Simulation summary

Au [P4132] | r²SCAN | volume 18.1 Å³ per atom; vs experiment: Au (Fm-3m): volume = 16.88 Å³/atom (293 K, diffraction)
OsSiTe [P21/c], (1 1 -1)-oriented surface | r2SCAN+rVV10 | surface energy 1.51 J/m²
Rh3La5 [I-4] | r²SCAN | lowest plasma frequency of any direction 0.80 eV | highest plasma frequency of any direction 1.16 eV | resistivity times mean free path 64.6 10⁻¹⁶ Ω m² | resistivity times mean free path, along the best axis 55.4 10⁻¹⁶ Ω m² | resistivity times mean free path, along the worst axis 96.4 10⁻¹⁶ Ω m² | Fermi velocity 1.30 10⁵ m/s
TlNbSe3 [Cmc21], (001) surface | r2SCAN+rVV10 | surface energy 0.28 J/m²
WTa2TiTl2O11 [C2/c], (1 0 -1)-oriented surface | r²SCAN | surface energy 0.51 J/m²
Zn2CdGe3As2P4 [I-42d], wavelength: 670, thickness: 2000, diameter: 20, bias: 3, gap: HSE06, bands: hse06 | a photodiode's simulation (drift-diffusion, with HSE06's gap and carriers and r2SCAN's spectrum) | photodiode bandwidth 34.72 GHz | quantum efficiency at 670 nm 99 % | bandwidth-efficiency product 34.47 GHz | saturation current density 4888.8 A/cm²
Ir3Nb2Zr3 [P63/mcm] | r2SCAN with the coupling to phonons | Sommerfeld coefficient γ in r2SCAN 23.58 mJ/(mol K²)
WNb4Si3 [I4/mcm], (1 0 0)-oriented surface | r²SCAN | surface energy 2.67 J/m²
LiBe5NOF12 [P1] | r2SCAN+rVV10 | formation energy -3.02 eV per atom
CoBO3 [Ama2] | r²SCAN | magnetic moment 0.00 μB per atom
Be3ZnSe4 [P3m1], carriers: holes | a thermal average over PBEsol's bands (fitted to HSE06's, with spin-orbit coupling) | holes' conductivity mass on HSE06's bands 0.586 mₑ
GaScO3 [C2/m] | r²SCAN | magnetic moment 0.00 μB per atom
RbH [P63/mmc] | r²SCAN | density 2.70 g/cm³ | energy above competing phases 18 meV/atom | cohesive energy 1.78 eV/atom; vs experiment: RbH (Fm-3m): cohesive energy = 82.8 kcal/mol (298 K); RbH (cubic, Fm-3m): density = 2.6 g/cm³ (298 K)
Hf2YSrN4 [Imma] | r²SCAN | width of the clear window above the lowest plasmon 0.73 eV | width of the hyperbolic range of photon energy 0.00 eV | chroma C* 25 | lightness L* 39 | redness a* -8 | yellowness b* -24
AlRh4Mg3 [I41/amd] | r²SCAN | resistivity at 300 K of a square wire 8 nm wide in r2SCAN, with any correction for spin-orbit coupling 15.8 μΩ cm | Drude lifetime of the electrons at 300 K in r2SCAN, with any correction for spin-orbit coupling 25.6 fs | phonon-limited resistivity at 77 K by Ziman's formula in r2SCAN, with any correction for spin-orbit coupling 0.80 μΩ cm | plasma energy in r2SCAN, with any correction for spin-orbit coupling 6.02 eV | rise of the phonon-limited resistivity with temperature at 300 K in r2SCAN, with any correction for spin-orbit coupling 0.367 % per K | ratio of the highest to the lowest resistivity by direction in r2SCAN, with any correction for spin-orbit coupling 1.00
Sc6SiN4 [I4/mmm], (112) surface | PBEsol | work function 2.98 eV